Simulation summary

vdW-DF-cx predicts that trigonal Cu₂Mg₂Ca₃As₄ [#164] has a calculated energy band gap of 0.31 eV.
HSE06+D3(BJ) gives monoclinic SnVSSe₃ [#8] (same cell size and shape as ZrSnSSe₃) (remark: doubtful) a calculated energy band gap of 0.26 eV.
mBJ+SOC predicts that tetragonal tin [#139] has a calculated energy band gap of 0.00 eV. Experimentally, Sn (α, Fd-3m) has a band gap of 0.0 eV (300 K).
HSE12s predicts that cubic SnNiNb [#216] has a calculated energy band gap of 0.00 eV.
r2SCAN0 gives antiperovskite SnCa₃O (-4.5% uniaxial deformation along [111]) a calculated energy band gap of 1.17 eV.
HSEsol gives MgZrIrAl [F-43m] a calculated energy band gap of 1.42 eV.
DFT-r2SCAN predicts that BaAl2Si2 [P-3m1] has a calculated energy band gap of 0.00 eV.
optB88-vdW gives rhombohedral Hg₃Cd₄S₆Se [#160] a calculated energy band gap of 0.00 eV.
DFT-HSE06 predicts that tetragonal Ba₂Sb [#139] (-1% uniaxial deformation along [110]) has a calculated energy band gap of 0.00 eV.
DFT-HSE06 gives Bi3Sb2Se [P-3m1] (on the lattice of Bi3Sb2Te) a calculated energy band gap of 0.00 eV.
r2SCAN+D3(BJ)-ATM gives monoclinic ordered Ba₁.₅Sr₀.₅Ag₂Se₃ [#8] a calculated energy band gap of 1.53 eV.
B3PW91 predicts that trigonal Sn₃Pb₃S₄Se₂ [#156] (+1% uniaxial deformation along [0001]) has a calculated energy band gap of 0.93 eV.
MS2 predicts that cubic Co₄Ag₃Si₄ [#217] has a calculated energy band gap of 0.00 eV.
HSE03 predicts that rhombohedral Sc₂CdO [#160] has a calculated energy band gap of 0.00 eV.
PBEsol+D3(BJ) predicts that tetragonal GaAu₂LuS₄ [#82] has a calculated energy band gap of 0.85 eV.
GW (G0W0 from HSE06) predicts that monoclinic AlGaS₂Se [#8] (+2.4% uniaxial deformation along [010], cell otherwise fixed) has a calculated energy band gap of 3.56 eV.
DFT (LDA) gives rhombohedral ordered CdSe₀.₈Te₀.₂ [#160] a calculated energy band gap of 0.00 eV. In experiments on CdSe0.8Te0.2 (alloy, P63mc), the band gap is 1.56 eV (film, optical absorption).
DFT-HSE06 predicts that rhombohedral Si₃Ge₁₁ [#160] has a calculated energy band gap of 0.98 eV.
RS-DDH predicts that rhombohedral ThSrCl₆ [#148] (under +1.5% shear between [112̄0] and [0001]) (remark: doubtful: the k-points may have missed a band edge, or a crossing of bands) has a calculated energy band gap of 8.24 eV.
HSEsol gives rhombohedral FrIBrCl [#160] a calculated energy band gap of 3.01 eV.
optB88-vdW predicts that Sc4Se3STe2 [C2] (+2% biaxial strain in the (010) plane, other dimensions held) has a calculated energy band gap of 0.88 eV.
HSEsol+SOC gives BaPtGa [P-6m2] a calculated energy band gap of 0.00 eV.
DFT-HSE06 predicts that Ta3Mn3Ir3Al2Tl [Imm2] (-1.5% biaxial strain in the (001) plane) has a calculated energy band gap of 0.98 eV.
r2SCAN+rVV10 predicts that NbWHfC3 [P3m1] has a calculated energy band gap of 0.00 eV.
DFT-HSE06 gives trigonal Y₂CN₂O₂ [#164] (same cell size and shape as Lu₂CN₂O₂) a calculated energy band gap of 5.37 eV.
DFT-HSE06 gives trigonal Ba₂PI [#164] a calculated energy band gap of 2.09 eV.
r2SCAN0+SOC gives orthorhombic Tl₃NaBr₄ [#65] a calculated energy band gap of 3.26 eV.
HISS gives Sc6Bi2SbS3 [C2/m] (-0.8% uniaxial strain along [010]) a calculated energy band gap of 0.00 eV.
DFT-HSE06 predicts that NiAs-type SnIr (external pressure of 1.5 GPa) has a calculated energy band gap of 0.00 eV.
r2SCAN+rVV10 gives SnPtS2Se2 [P-3m1] (+2% biaxial strain in the (0001) plane) a calculated energy band gap of 0.21 eV.
r2SCAN-L gives hexagonal ordered Si₀.₅Sn₀.₅ [#187] (external pressure of 1 GPa) a calculated energy band gap of 0.37 eV.
DFT-HSE06 gives Rb2MgCdF6 [Fm-3m] a calculated energy band gap of 7.14 eV.